Simulation summary

[optB88-vdW] LiNb2O5 (lithium niobium oxide) in Cmmm, No. 65, uniaxially strained by +2.25% along [010]: V/N = 13 A^3/atom
[HSE06@PBE] HfSrCO in R3m, No. 160, (0001) in-plane biaxial strain of -1.6%: calculated lowest direct band-gap energy E_dir = 1.669 eV
[PBEsol] MnFe2Si in Fm-3m: V/N = 11 A^3/atom [experimental value: volume 10.92 Å³/atom (diffraction)]
[PBE] OsPbPAs in P3m1, No. 156: formation enthalpy = 0.2 eV atom⁻¹
[WC] Ta4NbVC4 in C2/m: density of states within about 0.2 eV of the Fermi energy = 0.374 states/eV per atom
[LDA] SnCdO2 (tin cadmium oxide) in Aem2, No. 39 (remark: doubtful: the gap is so narrow that the bands may be crossed or inverted): calculated energy band gap = 0.0 eV
[HSE06] Li2PbWO6 (lithium lead tungsten oxide) in P4/m, No. 83, lattice fixed to that of Li2GeWO6: calculated lowest direct band-gap energy E_dir = 2.432 eV
[MACE-MPA-0 (machine-learned potential)] Ge2CO6 in C222: formation enthalpy = -1.4 eV atom⁻¹
[PET-OMAD-S (machine-learned potential)] cubic SnRbI3: V/N = 46 A^3/atom [experimental value: SnRbI3 (Pnma): volume 41.84 Å³/atom (diffraction)]
[GFN1-xTB (tight binding)] HfSi4C5 in P3m1, No. 156 (remark: doubtful): average electron effective mass = 3.22 m₀
[r2SCAN] intermetallic AuAg3Sn4 in Pmma, No. 51: V/N = 23 A^3/atom
[PBE] WSSe, sheet (remark: doubtful): IP = 5.8 eV